DFT results

According to r2SCAN, monoclinic lanthanum dititanate (calculated at 300 K) has a lattice thermal conductivity κL in the a direction of 2.4 W/(m K), a lattice thermal conductivity along [010] of 2.2 W/(m K) and a c-axis phonon thermal conductivity kph of 1.1 W/(m K). According to r2SCAN, yttrium oxytelluride (Y2O2Te) in Fddd (calculated at 300 K) has a lattice thermal conductivity of 4.9 W/(m K), an isotopically pure κph of 5.0 W/(m K), a κph with boundary scattering for 100 nm grains of 3.7 W/(m K), a lattice contribution to the thermal diffusivity of 2.6 mm²/s, a ρc_v of 1.91 MJ/(m³ K) and a specific-heat-weighted anharmonic phonon linewidth in percent of frequency of 1.7. According to r2SCAN+rVV10, Ba2SnSe3F2 in Pnma (calculated at 300 K) has a lattice thermal conductivity of 2.0 W/(m K), an isotopically pure κph of 2.0 W/(m K), a κph with boundary scattering for 100 nm grains of 1.5 W/(m K), a lattice contribution to the thermal diffusivity of 1.3 mm²/s, a ρc_v of 1.56 MJ/(m³ K) and a specific-heat-weighted anharmonic phonon linewidth in percent of frequency of 1.7. At the r2SCAN level, Ca5Si2N6 in C2/m (at 600 K) shows a lattice thermal conductivity κL in the a direction of 1.7 W/(m K), a lattice thermal conductivity along [010] of 1.3 W/(m K) and a c-axis phonon thermal conductivity kph of 1.4 W/(m K). According to r2SCAN, Na5Co2S4Br in I4mm (calculated at 300 K) has a lattice thermal conductivity of 1.5 W/(m K), an isotopically pure κph of 1.5 W/(m K), a κph with boundary scattering for 100 nm grains of 1.2 W/(m K), a lattice contribution to the thermal diffusivity of 0.83 mm²/s, a ρc_v of 1.81 MJ/(m³ K) and a specific-heat-weighted anharmonic phonon linewidth in percent of frequency of 4.0. At the r2SCAN+U level, ZnScCrO4 in Imma (calculated at 300 K) shows a lattice thermal conductivity κL in the a direction of 24 W/(m K), a lattice thermal conductivity along [010] of 23 W/(m K) and a c-axis phonon thermal conductivity kph of 24 W/(m K). At the r2SCAN+U level, Ni2FeTaO6 in R3 (calculated at 600 K) shows a lattice thermal conductivity of 4.0 W/(m K), an isotopically pure κph of 4.0 W/(m K), a κph with boundary scattering for 100 nm grains of 2.9 W/(m K), a lattice contribution to the thermal diffusivity of 1.1 mm²/s, a ρc_v of 3.68 MJ/(m³ K) and a specific-heat-weighted anharmonic phonon linewidth in percent of frequency of 4.4. At the r2SCAN level, YTOS (Y2Ti2O5S2) in I4/mmm (calculated at 600 K) shows a lattice thermal conductivity κL in the a direction of 4.6 W/(m K), a lattice thermal conductivity along [010] of 4.6 W/(m K) and a c-axis phonon thermal conductivity kph of 2.1 W/(m K). According to r2SCAN, Pt6Si5 in P21/m (at 600 K) (remark: metallic, and in good metals electrons carry most of the heat; by PBEsol, their part is 17 W/(m K) at 300 K; the lattice part leaves out scattering by electrons, so may be too high) has a lattice thermal conductivity κL in the a direction of 1.1 W/(m K), a lattice thermal conductivity along [010] of 1.2 W/(m K) and a c-axis phonon thermal conductivity kph of 1.1 W/(m K). At the r2SCAN level, copper(III) fluoride (CuF3) in P6_322 (calculated at 600 K) shows a lattice thermal conductivity κL in the a direction of 5.8 W/(m K), a lattice thermal conductivity along [010] of 5.8 W/(m K) and a c-axis phonon thermal conductivity kph of 9.6 W/(m K). According to r2SCAN, MgRu2O6 in P-31m (calculated at 600 K) has a lattice thermal conductivity of 2.5 W/(m K), an isotopically pure κph of 2.5 W/(m K), a κph with boundary scattering for 100 nm grains of 2.2 W/(m K), a lattice contribution to the thermal diffusivity of 0.71 mm²/s, a ρc_v of 3.50 MJ/(m³ K) and a specific-heat-weighted anharmonic phonon linewidth in percent of frequency of 5.9. At the r2SCAN level, alpha-yttrium disilicate (calculated at 300 K) shows a lattice thermal conductivity κL in the a direction of 2.2 W/(m K), a lattice thermal conductivity along [010] of 2.4 W/(m K) and a c-axis phonon thermal conductivity kph of 1.7 W/(m K). When Y2Si2O7 (C2/m) is measured, the thermal conductivity is 5.4 W/(m K) (295 K) and the thermal conductivity is 6.3 W/(m K) (polycrystal, 295 K, steady-state thermoreflectance). According to r2SCAN, Y2Cu2O5 in Pnma (calculated at 300 K) has a lattice thermal conductivity of 6.7 W/(m K), an isotopically pure κph of 6.7 W/(m K), a κph with boundary scattering for 100 nm grains of 3.7 W/(m K), a lattice contribution to the thermal diffusivity of 2.7 mm²/s, a ρc_v of 2.44 MJ/(m³ K) and a specific-heat-weighted anharmonic phonon linewidth in percent of frequency of 2.5. According to r2SCAN+rVV10, La3AgGeTe7 in P63 (at 300 K) has a lattice thermal conductivity of 1.1 W/(m K), an isotopically pure κph of 1.1 W/(m K), a κph with boundary scattering for 100 nm grains of 0.78 W/(m K), a lattice contribution to the thermal diffusivity of 0.86 mm²/s, a ρc_v of 1.27 MJ/(m³ K) and a specific-heat-weighted anharmonic phonon linewidth in percent of frequency of 2.6. At the r2SCAN level, NaScS2 in R-3m (calculated at 600 K) shows a lattice thermal conductivity κL in the a direction of 3.6 W/(m K), a lattice thermal conductivity along [010] of 3.6 W/(m K) and a c-axis phonon thermal conductivity kph of 1.5 W/(m K). At the r2SCAN level, LaPO4 in P6222 (at 300 K) shows a lattice thermal conductivity of 4.3 W/(m K), an isotopically pure κph of 4.3 W/(m K), a κph with boundary scattering for 100 nm grains of 3.1 W/(m K), a lattice contribution to the thermal diffusivity of 2.5 mm²/s, a ρc_v of 1.74 MJ/(m³ K) and a specific-heat-weighted anharmonic phonon linewidth in percent of frequency of 1.7. In experiments on LaPO4 (P21/c), the thermal conductivity is 3.61 W/(m K) (polycrystal, 298 K, from thermal diffusivity).